Ni-Al compound NiAl2 [Fm-3m, #225], at the lattice parameters of RhAl2 | MACE-MPA-0 (machine-learned potential) (remark: without LO-TO splitting) | highest optical phonon frequency at Γ: 249 cm⁻¹
TiMoC (titanium molybdenum carbide) [R3m, #160] | MACE-MPA-0 (machine-learned potential) (remark: without LO-TO splitting) | highest optical phonon frequency at Γ: 502 cm⁻¹
V3GeTe5Se [Fmm2, #42] | PET-MAD-S 1.6 (machine-learned potential) (remark: without LO-TO splitting) | highest optical phonon frequency at Γ: 271 cm⁻¹
ordered Cd0.5Hg0.5S0.5Te0.5 [P3m1, #156], -0.5% uniaxial strain parallel to [0001] | PBE+D3(BJ) (remark: without LO-TO splitting) | highest optical phonon frequency at Γ: 255 cm⁻¹
β-CuI [P63mc, #186] | LDA (remark: without LO-TO splitting) | highest optical phonon frequency at Γ: 164 cm⁻¹ [observed: CuI (F-43m): highest zone-centre phonon 126 cm⁻¹ (300 K, inelastic neutron scattering)]
Si [Ia-3, #206], +1% isotropic strain within the (001) plane | PBE (remark: without LO-TO splitting) | highest optical phonon frequency at Γ: 440 cm⁻¹ [observed: unstrained Si (Fd-3m): highest zone-centre phonon 520 cm⁻¹ (Raman scattering)]
Ga4Al4N7Sb [Pm, #6] | PET-MAD-S 1.6 (machine-learned potential) (remark: without LO-TO splitting) | highest optical phonon frequency at Γ: 780 cm⁻¹
LiYTe2 (lithium yttrium telluride) [R3m, #160] | PBE (remark: without LO-TO splitting) | highest optical phonon frequency at Γ: 271 cm⁻¹
MgSnN2 [R3m] | r²SCAN (remark: without LO-TO splitting) | highest optical phonon frequency at Γ: 682 cm⁻¹
tetragonal SrC2 [I4/mmm, #139], -1.5% uniaxial strain parallel to [110] | PBEsol+D4 (remark: without LO-TO splitting) | highest optical phonon frequency at Γ: 1866 cm⁻¹ [observed: unstrained SrC2 (I4/mmm): highest zone-centre phonon 1847 cm⁻¹ (powder, Raman)]
YGa2N3 (yttrium gallium nitride) [P-3m1, #164], at the lattice parameters of YSc2N3 | r²SCAN+rVV10 (remark: without LO-TO splitting) | highest optical phonon frequency at Γ: 559 cm⁻¹
ordered InP0.5Sb0.5 [P3m1, #156] | PBE (remark: without LO-TO splitting) | highest optical phonon frequency at Γ: 279 cm⁻¹
L10 FeNi | PBEsol (remark: without LO-TO splitting) | highest optical phonon frequency at Γ: 301 cm⁻¹
CaFeH3 [Pm-3m] | SevenNet-l3i5 (machine-learned potential) (remark: without LO-TO splitting) | highest optical phonon frequency at Γ: 953 cm⁻¹
Ta-Mo-W compound TaMoW2 [F-43m, #216] | SevenNet-0 (machine-learned potential) (remark: without LO-TO splitting) | highest optical phonon frequency at Γ: 133 cm⁻¹
SrScGeH [P-6m2, #187] | PBEsol (remark: without LO-TO splitting) | highest optical phonon frequency at Γ: 801 cm⁻¹
InCrV2O8 (indium chromium vanadium oxide) [C2/m, #12] | PET-OMat-S (machine-learned potential) (remark: without LO-TO splitting) | highest optical phonon frequency at Γ: 904 cm⁻¹
AgCuAs2Se2 [Pmn21, #31] | PET-OMat-S (machine-learned potential) (remark: without LO-TO splitting) | highest optical phonon frequency at Γ: 252 cm⁻¹
Ru-Cu compound RuCu3 [Fm-3m, #225] | PBE (remark: without LO-TO splitting) | highest optical phonon frequency at Γ: 218 cm⁻¹
Li-Ca-Bi compound LiCaBi [F-43m, #216] | LDA (remark: without LO-TO splitting) | highest optical phonon frequency at Γ: 244 cm⁻¹
GaTe (gallium telluride), two-dimensional (2D) nanosheet | PBE (remark: without LO-TO splitting) | highest optical phonon frequency at Γ: 276 cm⁻¹
CdPbTe2 (cadmium lead telluride) [P3m1, #156] | PBEsol (remark: without LO-TO splitting) | highest optical phonon frequency at Γ: 143 cm⁻¹
Bi2FeAlO6 (bismuth iron aluminum oxide) [R3, #146] | MACE-MPA-0 (machine-learned potential) (remark: not the ground state; without LO-TO splitting) | highest optical phonon frequency at Γ: 616 cm⁻¹
Cd2SeTe [R3m] | PET-MAD-S 1.6+D3(BJ) (machine-learned potential) (remark: without LO-TO splitting) | highest optical phonon frequency at Γ: 173 cm⁻¹
FePI [Pmn21, #31], +1% uniaxial strain parallel to [010] | revPBE (remark: without LO-TO splitting) | highest optical phonon frequency at Γ: 390 cm⁻¹
cubic BaTiO3 [Pm-3m, #221], +1% uniaxial strain parallel to [110] | rigid-ion Morse (force field) (remark: without LO-TO splitting) | highest optical phonon frequency at Γ: 643 cm⁻¹ [observed: unstrained BaTiO3 (tetragonal perovskite, P4mm): highest zone-centre phonon 520 cm⁻¹ (powder, 300 K, Raman spectroscopy)]
Ti-Au compound TiAu [Pm-3m, #221], at the lattice parameters of TiPt | PET-OMat-S (machine-learned potential) (remark: without LO-TO splitting) | highest optical phonon frequency at Γ: 175 cm⁻¹
ordered ZnS0.75Se0.25 [P3m1, #156], under 1.5 GPa pressure | Stillinger-Weber (force field) (remark: without LO-TO splitting) | highest optical phonon frequency at Γ: 473 cm⁻¹
Ta2O5 [Cmmm] | RPBE (remark: without LO-TO splitting) | highest optical phonon frequency at Γ: 822 cm⁻¹
wurtzite InSb, +0.8% uniaxial strain parallel to [1-100] | PET-OMat-S (machine-learned potential) (remark: without LO-TO splitting) | highest optical phonon frequency at Γ: 162 cm⁻¹ [observed: unstrained InSb (zincblende, F-43m): highest zone-centre phonon 179.6 cm⁻¹ (300 K, polarized micro-Raman)]
GaBAsSb [R3m] | PBE (remark: without LO-TO splitting) | highest optical phonon frequency at Γ: 590 cm⁻¹
2H-Si0.5Ge0.5, +1.2% uniaxial strain parallel to [11-20] | BLYP (remark: without LO-TO splitting) | highest optical phonon frequency at Γ: 379 cm⁻¹ [observed: Si0.5Ge0.5 (diamond-type random alloy, Fd-3m): highest zone-centre phonon 490 cm⁻¹ (film, 300 K, Raman scattering)]